TiP-type ZrAs, neutral interstitial boron (B_i), 32-atom cell by r2SCAN → DOS within ~0.4 eV of E_F 0.417 states/eV per atom
face-centered cubic Ni, (001) facet, 5.2 Å film by PBEsol → electron work function 5.0 eV [measured: work function 5.22 eV ((001) face)]
PbSnSSe [R3m], (11-20) facet, 6.3 Å film by r2SCAN → electron affinity 3.9 eV
half-Heusler TiPtGe [F-43m], (110) facet, 6.3 Å film by HSE06 → electron work function 4.3 eV
VSnSSe3 [Cm], atomically thin sheet, 1 layer by PBE+D3(BJ) → DOS within ~0.2 eV of E_F 0.468 states/eV per atom, spin polarization near the Fermi level 55.15 %, maximum local spin moment 0.940 μB
ZrMoP2 [P-6m2], (11-20) facet, 6.6 Å film by PBE → electron work function 3.7 eV
RuRhAl2 [P4/mmm], neutral antisite rhodium on the ruthenium sublattice (RhRu), 32-atom cell by PBEsol → DOS within ~0.4 eV of E_F 0.362 states/eV per atom
ordered MoS0.25Se0.25Te1.5, neutral antisite tellurium on the molybdenum sublattice (TeMo) (next to 2 Mo, 1 Se and 5 Te) in a sheet, 24-atom cell by PBE → DOS within ~0.4 eV of E_F 0.404 states/eV per atom
RuCo6 [C2/m], (001) facet, 5.5 Å film by PBEsol → DOS within ~0.2 eV of E_F 1.632 states/eV per atom, spin polarization near the Fermi level -37.68 %, maximum local spin moment 1.775 μB
BAs [P-6m2] by r2SCAN → calculated widest DOS gap near the Fermi level E_F 0.689 eV, calculated energy gap between occupied and unoccupied states 0.689 eV [measured: BAs (zincblende, F-43m): band gap 1.82 eV]
ScTi3N4 [R-3m], Nb substituting for Ti (site 1 of 2), 16.7% Nb by PBEsol → DOS within ~0.4 eV of E_F 0.348 states/eV per atom
Al2Ti [Fm-3m], (111) facet, 17.8 Å film by PBEsol → electron work function 4.5 eV
NbWAl10 [P312], cadmium-on-aluminum substitution (CdAl) (site 1 of 5), 10% Cd by SCAN → DOS within ~0.4 eV of E_F 0.436 states/eV per atom
ZrPtSe2Te2, Bi substituting for Te (next to 2 Pt and 1 Zr) in a sheet, 8.33% Bi by PBE → DOS within ~0.4 eV of E_F 0.222 states/eV per atom
Li4ZrO4 [Cmcm] by PBEsol → a 8.166 angstrom, lattice parameter b 7.315 angstrom, c-axis length 6.381 angstrom
ordered Cd0.5Mg0.5S0.5Se0.5 [P3m1], silver-on-cadmium substitution (AgCd), 1 in 9 by HSE06 (remark: doubtful) → M_tot per cell 1 μB, maximum local spin moment 0.168 μB
Cd [Fm-3m], (001) surface, 11.3 Å film by PBE+D3(BJ)+SOC (remark: doubtful) → DOS within ~0.2 eV of E_F 0.448 states/eV per atom
MgZn2O3 [Imm2] by HSE06@PBE → calculated minimum direct band gap 3.257 eV [measured: MgZn2O3 (alloy, P63mc): band gap 3.99 eV (film, optical transmission)]
HgS [P63mc] by CHGNet 0.3.0+D3(BJ) (machine-learned potential) → cell volume per atom 26 Å³ per atom [measured: HgS (F-43m): volume 25.05 Å³/atom (diffraction)]
Cd2HgZn2Se3S2 [Cm] by PBEsol → ΔE_f -0.5 eV atom⁻¹
Fe2Ni [I4/mmm], (110) facet, 8.6 Å film by PBEsol → mean nearest-neighbor separation 2.425 angstrom, separation of the film's two opposite outermost atomic planes 6.872 angstrom, min. internuclear distance 2.407 angstrom
Sr2SnTiO6 [Fm-3m] by RPBE → cell volume per atom 13 Å³ per atom
WSSe [P-3m1], atomically thin sheet, 2 layers by PBEsol → VBM depth below vacuum 4.4 eV
Ba2TaZrO6 [P4/mmm] by PBEsol → a 4.125 angstrom, c-axis length 8.280 angstrom